compound; symmetry; case; experiment; functional; remark; WF [eV]
(001) Al5Ni surface; No. 10; 6.6 Å thin film; -; GGA-PBEsol; -; 4.1
C49 TiSi2; Cmcm; (001) surface, 5.3 Å film; TiSi2 (Fddd): work function = 4.53 eV (photoemission in ultrahigh vacuum); revPBE; -; 4.3
(001) AlMn2Sb surface; No. 4; 4.9 Å thin film; -; GGA-PBE; -; 4.3
AlSb; -; (110) film, ~8 Å thick; -; revPBE; -; 4.8
HfTiSi2; P21/m; (010) surface, 5.6 Å film; -; GGA-PBE; -; 3.9
(010) PtIrSi2 surface; No. 26; 12.0 Å thin film; -; optB88-vdW; -; 4.8
(100) MoGeSi surface; No. 107; 4.9 Å thin film; -; GGA-PBE; -; 4.8
NbSSe; -; sheet; -; vdW-DF-cx; doubtful; 6.0
PtPdSTe; No. 160; sheet, 1 monolayer; -; rev-vdW-DF2; doubtful; 5.8
(10-10) CuAl surface; No. 166; 4.8 Å thin film; -; GGA-PBE; -; 4.3
(111) Bi2Au surface; No. 225; 4.1 Å thin film; -; GGA-PBE; -; 4.0
(10-10) NiAs-type PtSb surface; -; 11.0 Å thin film; -; vdW-DF-C09; -; 4.6
(11-20) WZrC surface; No. 156; 4.7 Å thin film; -; GGA-PBE; -; 3.3
(11-20) InCuO2 surface; No. 160; 5.1 Å thin film; -; r²SCAN; -; 4.7
VOCl; No. 59; sheet, 2 ML; -; LDA; -; 5.3
(010) CoFeB2 surface; No. 26; 11.8 Å thin film; -; GGA-PBEsol; -; 4.5
BP; -; (110) film, t ≈ 10 Å, outermost P atoms replaced with Sb; -; GGA-PBE; -; 4.0
(11-20) TiS surface; No. 187; 9.7 Å thin film; -; GGA-PBE; -; 3.5
SnTaZrSe5S; -; sheet; -; LDA; -; 5.6
(10-10) NbMoAs2 surface; No. 164; 14.4 Å thin film; -; r2SCAN+SOC; -; 4.6
(010) Sn2Nb surface; No. 70; 7.4 Å thin film; -; LDA; -; 4.2
(11-20) GeSb2Se4 surface; No. 166; 9.6 Å thin film; -; r²SCAN; doubtful: the cell's symmetry or starting geometry may have kept it from a lower structure; 5.0
(10-11) Ni2Pt2Fe surface; No. 166; 6.9 Å thin film; -; GGA-PBEsol; -; 5.3
TaN; -; (10-10) film, ~8 Å thick; -; GGA-PBE; -; 4.3
(0001) Ni2Co surface; No. 164; 6.0 Å thin film; -; GGA-PBEsol; -; 5.0
(111) Ga2Au surface; No. 225; 3.6 Å thin film; -; GGA-PBE; -; 4.2
CoMnCTe; Pmn21; (100) surface, 4.4 Å film; -; GGA-PBEsol; -; 4.7
(001) Au2Mn surface; No. 139; 13.0 Å thin film; -; GGA-PBEsol; -; 4.9
NbTaPdS6; No. 8; sheet, 1 monolayer; -; r2SCAN+rVV10; -; 5.6
(100) epsilon-Sn2Au surface; -; 6.9 Å thin film; -; GGA-PBEsol; -; 4.2
Hf2CN; P4/mmm; (110) surface, 9.2 Å film; -; GGA-PBE; -; 2.8
(100) Ni2KSe2 surface; No. 139; 5.8 Å thin film; -; WC; -; 3.6